First-principles data

crystal & space group & case & functional & remark & result & observed \\
\hline
LaRh$_{6}$In$_{5}$ & Cmmm & - & HISS & - & density of states within about 0.4 eV of the Fermi energy 0.260 states/eV per atom & - \\
AsSeCl & P3m1 & sheet, 1 layer & PBEsol+D3(BJ)+SOC & doubtful & EA 4.26 eV & - \\
MgY2Rh3 & P-3m1 & (10-10) surface, 12.1 Å film & HSE06 & - & work function Φ 3.46 eV & - \\
ordered Cd$_{0.875}$Hg$_{0.125}$Se & P3m1 & selenium-site arsenic (site 4 of 8), site fraction 1/24 & r²SCAN & - & lattice parameter a 4.333 Å; cell length c 28.43 Å; average distance from the dopant site to its 4 nearest neighbors 2.578 Å; relative change in mean atomic volume -0.195 % & - \\
ordered BeSnP$_{1.5}$As$_{0.5}$ & C2 & tin-site indium, site fraction 1/8 & LAK & doubtful: it includes the strain energy of another functional's geometry & substitution energy 0.28 eV & - \\
ScGe$_{2}$ & C2/c & scandium-site zirconium, site fraction 1/10 & optB88-vdW & - & density of states within about 0.4 eV of the Fermi energy 0.396 states/eV per atom & - \\
LuH2O2Cl & Pnma & N substituting for O (site 1 of 2), 1 in 16 & PBEsol & doubtful: the result may have an error that comes from the set-up or the analysis & max. atomic spin moment m$_{s}$ 0.243 μ_B & - \\
Ga$_{4}$N$_{3}$As & Pmn2$_{1}$ & neutral gallium-site vacancy (site 1 of 4), relative to the pure elements, supercell of 32 atoms & PET-MAD-S 1.6 (machine-learned potential) & - & defect formation energy 5.20 eV & - \\
ordered Ge$_{0.125}$Si$_{0.875}$ & Pmma & - & WC & - & theoretical widest band gap in the vicinity of the Fermi level 0.394 eV; theoretical HOMO-LUMO gap 0.394 eV & - \\
β-MoGe$_{2}$ & - & molybdenum-site lead, site fraction 1/9 & PBEsol & - & substitution energy 4.78 eV & - \\
Ba$_{2}$AuIn$_{3}$Al$_{4}$ & P$\bar{4}$m2 & neutral interstitial nitrogen atom, relative to the pure elements, supercell of 30 atoms & r²SCAN+D4 & - & defect formation energy -0.58 eV & - \\
Sr$_{2}$Ta$_{5}$O$_{9}$ & P4/mmm & neutral interstitial argon atom, 32 atoms per supercell & HLE17 & - & density of states within about 0.4 eV of the Fermi energy 0.185 states/eV per atom & - \\
Co$_{7}$Ni$_{5}$ & Pmm2 & neutral cobalt-site vacancy (site 1 of 5), 36-atom cell, Ni-rich growth conditions & GAM & doubtful: it includes the strain energy of another functional's geometry & defect formation energy 2.27 eV & - \\
TiNi$_{6}$Ge & P4/mmm & neutral germanium-site vacancy, 32 atoms per supercell & MS-B86bl & - & density of states within about 0.4 eV of the Fermi energy 0.781 states/eV per atom & - \\
CoAg$_{3}$Ti$_{2}$Al$_{2}$ & C222 & - & WC & - & theoretical E$_{gap}$ 0.00 eV & - \\
Fe4Co4Pt & Imm2 & - & PBEsol & - & mass per unit volume 10.58 g/cm3; average nearest-neighbor distance 2.467 Å; lattice parameter a 3.507 Å; lattice parameter b 7.634 Å; cell length c 7.671 Å; average distance d$_{avg}$ from Co to the 12 nearest atoms 2.519 Å & - \\
Cu$_{3}$N & Pm$\bar{3}$m & - & MACE-MPA-0 (machine-learned potential) & - & atomic volume 13.9 Å³ per atom & volume 13.87 Å³/atom (diffraction) \\
A15 V$_{3}$Co & - & cobalt-site germanium, site fraction 1/8 & r²SCAN-L & doubtful: it includes the strain energy of another functional's geometry & substitution energy -0.19 eV & - \\
YLuH$_{2}$O$_{2}$S$_{2}$ & Pm & - & MS-PBEl & - & enthalpy of formation -2.01 eV atom⁻¹ & - \\
Ba$_{2}$AgZn$_{3}$ & Fmmm & neutral barium-site vacancy (next to 2 Ag and 10 Zn), 24 atoms per supercell & r²SCAN & - & density of states within about 0.4 eV of the Fermi energy 0.669 states/eV per atom & - \\
BaIr$_{2}$BP & I4mm & - & r²SCAN & - & lattice parameter a 3.941 Å; cell length c 12.06 Å & - \\
La2Ni2Ga & C2/c & Cd substituting for Ga, 1 in 6 & HSE06 & - & substitution energy 0.88 eV & - \\
Mg$_{6}$RhBi$_{2}$(10$\bar{1}$0) surface & P$\bar{6}$2m & thickness t = 21.1 Å & r²SCAN+SOC & - & density of states within about 0.2 eV of the Fermi energy 0.242 states/eV per atom & - \\
CaTcF$_{6}$ & Fm$\bar{3}$m & - & PBEsol & without LO-TO splitting & ω$_{max}$(Γ) 651 cm-1 & - \\
Sc$_{4}$As$_{3}$Se & Pm$\bar{3}$m & - & SG4 & - & density of states within about 0.4 eV of the Fermi energy 0.256 states/eV per atom & - \\
Sc$_{2}$WBiO$_{8}$(010) surface & Cmmm & thickness t = 10.3 Å & r²SCAN & - & surface energy γ 0.66 J/m² & - \\
Cd2Si2P3As & C2 & Sn substituting for Si, 12.5% Sn & HSE06 & - & theoretical widest band gap in the vicinity of the Fermi level 1.929 eV; theoretical HOMO-LUMO gap 1.929 eV & - \\
TiV$_{2}$Mn & Immm & - & PBEsol & - & density of states within about 0.2 eV of the Fermi energy 1.036 states/eV per atom; mean carrier speed at the Fermi energy 3.056 10⁵ m/s; polycrystalline shear modulus in the Voigt-Reuss-Hill approximation 54.04 GPa; E$_{VRH}$ 148.5 GPa; Voigt-Reuss-Hill Poisson ratio ν$_{VRH}$ 0.374; longitudinal wave speed c$_{L}$ in a polycrystal 6.366 km/s & - \\
hexagonal ZrO(10$\bar{1}$1) surface & P$\bar{6}$2m & thickness t = 7.8 Å & MACE-MPA-0 (machine-learned potential) & - & surface energy γ 0.95 J/m² & - \\
WSi2C3 & - & (010) film, about 14 Å thick (on the ordered crystal's own axes), with Sn for the outermost C & vdW-DF3-opt1 & - & density of states within about 0.2 eV of the Fermi energy 0.356 states/eV per atom & - \\
SrIn$_{2}$Bi & - & (100)-cut slab, ~10 Å thick, indexed on the ordered crystal's axes, outermost In replaced by Tl & LDA & doubtful & density of states within about 0.2 eV of the Fermi energy 0.402 states/eV per atom & - \\
half-Heusler HfRuSb & - & - & r²SCAN+SOC & - & enthalpy of formation -0.60 eV atom⁻¹ & - \\